Formula & Space group & System & Functional & Remark & Result & experiment \\
\hline
AgAlTeSe & I212121 & - & hybrid DFT (HSE06) & - & density 5.139 g/cm³; mean distance to the nearest neighbour 2.541 Å; lattice constant a 5.803 Å; lattice constant b 5.849 Å; lattice constant c 13.00 Å; mean distance from Se to its 4 nearest neighbours 2.553 Å & - \\
orthorhombic W4V8Zr4C7N & Fmm2 & - & MACE-MPA-0 (machine-learned potential) & - & transverse speed of sound in a polycrystal 3.614 km/s; elastic Debye temperature 517.9 K & - \\
orthorhombic Ni2La3Si3 & Cmcm & - & MACE-MPA-0 (machine-learned potential) & - & volume 22.0 Å³/atom & - \\
rhombohedral CuCo & R-3m & Au_Cu defect (next to 3 Co and 9 Cu), 25% Au & DFT (r2SCAN) & - & lattice constant a 2.592 Å; lattice constant c 50.09 Å; mean distance from the doped site to its 12 nearest neighbours 2.693 Å; change in volume per atom 9.245 % & - \\
trigonal Cr2NbBa3O9 & P-3m1 & Vac_Ba^0 defect (site 2 of 2), 30-atom cell & DFT (r2SCAN) & - & mean outward shift of the defect site's first shell of neighbours 0.022 Å; largest shift of a host atom 0.238 Å & - \\
SrGaP2O8 & C2/m & - & SevenNet-0 (machine-learned potential) & - & volume 13.4 Å³/atom & - \\
monoclinic ordered In0.5Al0.5I2 & P21/m & Vac_I^0 defect (site 1 of 6), 24-atom cell & r2SCAN+rVV10 & - & mean outward shift of the defect site's first shell of neighbours -0.251 Å; largest shift of a host atom 0.965 Å & - \\
PbIn2F4 & - & Pb_In^0 defect in a sheet, 28-atom cell & r2SCAN+rVV10 & doubtful & net spin moment of the cell 0.333 μB; largest spin moment on one atom 0.040 μB & - \\
orthorhombic Pd2Sc2Ge3 & Cmcm & - & hybrid DFT (HSE06) & - & calculated band gap 0.00 eV & - \\
BiPO4 & Cmcm & - & AM05 & - & calculated widest gap near the Fermi level 3.827 eV; calculated gap between filled and empty levels 3.827 eV & BiPO4 (P21/c): band gap 3.87 eV (powder, diffuse reflectance) \\
Cd3SSeTe & Cc & (010) surface, 7.5 Å film & r2SCAN+D4 & - & surface energy 0.38 J/m2 & - \\
rhombohedral BiScSb2Te6 & R3m & Hf_Bi defect, 1 in 4 & rVV10 & doubtful: the moment doesn't fit the electron count, so bands are partly filled on this k-mesh & net spin moment of the cell 0.781 μB; largest spin moment on one atom 0.214 μB & - \\
tetragonal BeCN2 & I-42d & As_N defect, 1 in 24 & hybrid DFT (HSE06) & - & calculated widest gap near the Fermi level 3.946 eV; calculated gap between filled and empty levels 3.946 eV & - \\
cadmium(II) bromide & - & Tl_Cd defect in a sheet, 1 in 12 & hybrid DFT (HSE06) & - & substitution energy 1.60 eV & - \\
rhombohedral Zn2Mg7Ca3 & R-3m & - & DFT (r2SCAN) & - & lattice constant a 6.108 Å; lattice constant c 28.28 Å & - \\
rhombohedral zinc germanium dinitride & R3m & (11-20)-oriented surface, 9.6 Å film & hybrid DFT (HSE06) & - & calculated smallest direct gap 1.360 eV & bulk ZnGeN2 (Pna21): band gap 3.2 eV \\
tetragonal Cu3AuCa2Ge4 & P-4m2 & Pt_Au defect, 1 in 4 & DFT-PBEsol & - & substitution energy -0.80 eV & - \\
monoclinic calcium fluorotitanate & C2/m & (100)-oriented surface, 8.2 Å film & hybrid DFT (HSE06) & - & ionization energy 11.15 eV & - \\
rhombohedral scandium sesquitelluride & R-3 & (11-20)-oriented surface, 10.6 Å film & EV93 & - & ionization energy 5.18 eV & - \\
rhombohedral AgAu2PdBa6 & R3 & Vac_Ba^0 defect (site 2 of 2), 30-atom cell, from the pure elements & PET-OMat-S (machine-learned potential) & - & defect formation energy 1.37 eV & - \\
tetragonal Ni2YGeP & I4mm & - & hybrid DFT (HSE06) & - & density of states within about 0.4 eV of the Fermi level 0.326 states/eV per atom & - \\
cubic IrSr2 & Fm-3m & (110)-oriented surface, 7.6 Å film & v2-sregTM & - & density of states within about 0.2 eV of the Fermi level 0.873 states/eV per atom & - \\
tetragonal InPt4 & I4/m & (100)-oriented surface, 9.4 Å film & DFT (r2SCAN) & - & work function 5.01 eV & - \\
rhombohedral ordered Mg0.25Cd0.5Hg0.25Te & R3m & - & PET-OMat-S (machine-learned potential) & - & volume 36.0 Å³/atom & - \\
Ti3Ru2Pt & P4/mmm & - & DFT-PBEsol & - & volume 14.5 Å³/atom & - \\
monoclinic ordered Mg0.5Cd0.25Zn0.25Se & Cm & - & hybrid DFT (HSE06) & - & calculated band gap 2.28 eV & - \\
orthorhombic ordered In0.75Ga0.25As & Pmm2 & Ga_i^0 defect, 32-atom cell, from the pure elements & BEEF-vdW & - & defect formation energy 1.83 eV & - \\
hexagonal Cu2Rh3Y & P6/mmm & Cu_Rh^0 defect, 36-atom cell, from the pure elements & r2SCAN+rVV10 & doubtful: it includes the strain energy of another functional's geometry & defect formation energy -0.09 eV & - \\
tetragonal Ag2Pd9Cr & P4/mmm & Li_Pd defect (site 1 of 4), 1 in 18 & hybrid DFT (HSE06) & not the ground state & density of states within about 0.4 eV of the Fermi level 0.482 states/eV per atom; spin polarisation near the Fermi level 41.26 %; net spin moment of the cell 4.234 μB; largest spin moment on one atom 3.594 μB & - \\
Sc2FeAg & P4/mmm & neutral Ag interstitial, 32-atom cell & DFT (r2SCAN) & - & largest shift of a host atom 1.193 Å & - \\
PtCoGe & P3m1 & neutral Ge-on-Pt antisite (14-fold site), 36-atom cell & DFT-PBEsol & doubtful: the cells may be in different spin or electronic states, so their differences needn't come from the stated change & spin polarisation near the Fermi level -0.94 %; net spin moment of the cell 0.924 μB; largest spin moment on one atom 0.557 μB & - \\
orthorhombic MgBeGe2N4 & Ama2 & - & DFT-PBEsol & - & mean electron mass 0.24 m_e & - \\